Simulation summary

Task: estimate the optB88-vdW result for an atomically thin sheet of orthorhombic ZrSnSe4 in Pmn21 (3 layers).
Answer: cleaving energy 0.38 J/m²

Task: estimate the MS2 result for rhombohedral cobalt monogermanide in R-3m.
Answer: magnetic moment per atom 0.45 Bohr magnetons per atom

Task: estimate the PBEsol result for the neutral point defect Vac(O) (2-fold site) in trigonal CsFeS2O8 in P-3 (36-atom cell, from the pure elements) (remark: not the ground state).
Answer: E_form 2.73 eV

Task: estimate the PBEsol result for the neutral point defect In(i) in rhombohedral Sc2InN in R-3m (28-atom cell, from the pure elements).
Answer: E_form 3.01 eV

Task: estimate the vdW-DF-cx result for the neutral point defect Vac(P) (site 2 of 2) in trigonal Al6P2AsSb3 in P3m1 (48-atom cell, from the pure elements) (remark: doubtful: it includes the strain energy of another functional's geometry).
Answer: E_form 3.03 eV

Task: estimate the PBEsol result for orthorhombic zinc aluminate in Cmcm.
Answer: ε(0) 15.7
In the lab, ZnAl2O4 (Fd-3m) shows a static permittivity of 8.5 (ceramic, at 12.3 GHz).

Q: What does PBEsol give for the (11-20) face of trigonal CrMo3C2N2 in P3m1 (4.2 Å film)?
A: The surface energy per unit area is 3.23 J/m².

Task: estimate the r2SCAN+SOC result for the point defect W(Ta) in tetragonal TaNi9Sb2 in P4/mmm (1 in 4).
Answer: density of states within about 0.4 eV of the Fermi energy 0.689 states/eV per atom

Task: estimate the vdW-DF3-opt1 result for the (110) face of L21 ScPt2In (4.6 Å film) (remark: doubtful).
Answer: E_vac − EF 4.17 eV

Q: What does HSE12s give for the (100) face of tetragonal Ba6CaMg in I4/mmm (9.5 Å film) (remark: doubtful: it includes the strain energy of another functional's geometry)?
A: The surface energy per unit area is 0.32 J/m².

Q: What does PBEsol give for the point defect In(Al) (site 2 of 2) in rhombohedral Al4Zr2C5 in R-3m (25% In)?
A: The density of states within about 0.4 eV of the Fermi energy is 0.159 states/eV per atom.

Task: estimate the rev-vdW-DF2 result for the (001) surface of Au3Sn2Ge2 in C2/m (12.5 Å film) (remark: doubtful).
Answer: density of states within about 0.2 eV of the Fermi energy 0.485 states/eV per atom

Task: estimate the LDA result for the (11-20) surface of MgCd2STe2 in P3m1 (11.0 Å film) (remark: doubtful: it includes the strain energy of another functional's geometry).
Answer: surface energy per unit area 0.38 J/m²

Q: What does DD-RSH-CAM give for Au substituting for Be (site 1 of 2) in MgBe2Te3 in Cc (1 in 12)?
A: The calculated largest gap near EF is 2.056 eV, the net spin magnetic moment per cell is 1 Bohr magnetons and the highest spin magnetic moment among all atomic sites is 0.173 Bohr magnetons.

Task: estimate the HSE06 result for the (100) face of tetragonal cesium silver bismuth chloride in I4/m (11.3 Å film).
Answer: calculated band gap 2.54 eV
Experimentally, bulk Cs2AgBiCl6 (Fm-3m) has a band gap of 2.5 eV (single crystal, diffuse reflectance).

Q: What does PET-MAD-S 1.6 (machine-learned potential) give for the point defect Sc(Zr) in hexagonal Zr3TiWSi3 in P-6c2 (1 in 12)?
A: The substitution energy E_sub is 0.14 eV.

Task: estimate the PBEsol result for Ba2NiGe in R3m.
Answer: calculated band gap 0.00 eV

Task: estimate the HSE06 result for V5InC2 in Immm.
Answer: calculated band gap 0.00 eV

Task: estimate the HSE06 result for the point defect S(O) in orthorhombic scandium oxyfluoride in Pnma (1 in 16).
Answer: calculated largest gap near EF 5.644 eV and calculated highest occupied to lowest unoccupied eigenvalue gap 5.644 eV

Q: What does DD-RSH-CAM give for monoclinic ZnN6 in C2?
A: The calculated largest gap near EF is 7.525 eV and the calculated highest occupied to lowest unoccupied eigenvalue gap is 7.525 eV.

Q: What does PBEsol give for the point defect Nb(Ti) (14-fold site) in rhombohedral Ti3Co4Zn in R-3m (1 in 12)?
A: The substitution energy E_sub is 0.84 eV.

Q: What does r2SCAN+rVV10 give for the neutral point defect H(i) in trigonal Ba3Hf2MnO9 in P-3m1 (30-atom cell)?
A: The net spin magnetic moment per cell is 7 Bohr magnetons and the highest spin magnetic moment among all atomic sites is 3.377 Bohr magnetons.

Task: estimate the PBEsol result for the (11-20) face of rhombohedral Pt2Cu3Al2 in R3m (5.5 Å film).
Answer: surface energy per unit area 1.68 J/m²

Q: What does r2SCAN give for the neutral point defect C(i) in monoclinic Pt2Ag3 in P2/m (40-atom cell, Ag-rich)?
A: The E_form is 1.41 eV.

Q: What does LDA give for cubic Cu3InTiSe4 in P-43m (remark: doubtful)?
A: The hole effective mass (harmonic mean over directions) is 3.425 m0.

Q: What does HISS give for hexagonal Zr2NiZn3 in P63/mmc?
A: The density of states within about 0.4 eV of the Fermi energy is 0.502 states/eV per atom.

Q: What does HSE06 give for the (010) face of orthorhombic calcium zirconate in Cmcm (10.3 Å film)?
A: The calculated band gap is 2.79 eV.

Task: estimate the evGW0@r2SCAN result for orthorhombic silicon diselenide in Ibam.
Answer: calculated largest gap near EF 3.393 eV and calculated highest occupied to lowest unoccupied eigenvalue gap 3.393 eV
As measured, SiSe2 (phase not stated) has a band gap of 2.4 eV.

Task: estimate the PET-OMat-S (machine-learned potential) result for tetragonal Zr3Se in I-4.
Answer: minimum optical phonon frequency ω_min at the Γ point (imaginary modes negative) 57.19 cm-1

Q: What does PBEsol give for the (110) surface of Ti2MnFe in P4/mmm (6.2 Å film)?
A: The surface energy per unit area is 2.83 J/m².

Task: estimate the HSE06 result for the (010) surface of WP2 in C2/m (9.4 Å film) (remark: doubtful: it includes the strain energy of another functional's geometry).
Answer: surface energy per unit area 2.00 J/m²

Task: estimate the PBEsol result for the (100) face of monoclinic Hg3Zn2Te5 in C2 (15.0 Å film).
Answer: electron affinity (EA) 4.36 eV